Experimentally, AgInO2 (R-3m) has a = 3.276, c = 18.875 Å (3-layer polytype, powder X-ray diffraction). Calculations on 3R-silver indium oxide with PBEsol yield a lattice constant a of 3.275 Å, a c lattice constant of 18.83 Å, a crystallographic density Dx of 7.255 g/cm^3, a mean nearest-neighbour (NN) spacing of 2.093 Å, a minimum first-shell distance around Ag of 2.066 Å and a largest Ag–ligand distance in the first coordination shell of 2.066 Å.

Experimentally, FeSi (P213) at ambient pressure has a density of 6.16 g/cm³ (X-ray). Experimentally, FeSi (cubic B20, P213) at ambient pressure has a = 4.495 Å (X-ray diffraction). Calculations on epsilon-FeSi in P213 (at 16 GPa) with PBEsol yield a lattice constant a of 4.322 Å, a crystallographic density Dx of 6.907 g/cm^3, a mean nearest-neighbour (NN) spacing of 2.226 Å, a minimum first-shell distance around Fe of 2.226 Å, a largest Fe–ligand distance in the first coordination shell of 2.652 Å and a (V − V0)/V0 of -5.640 %.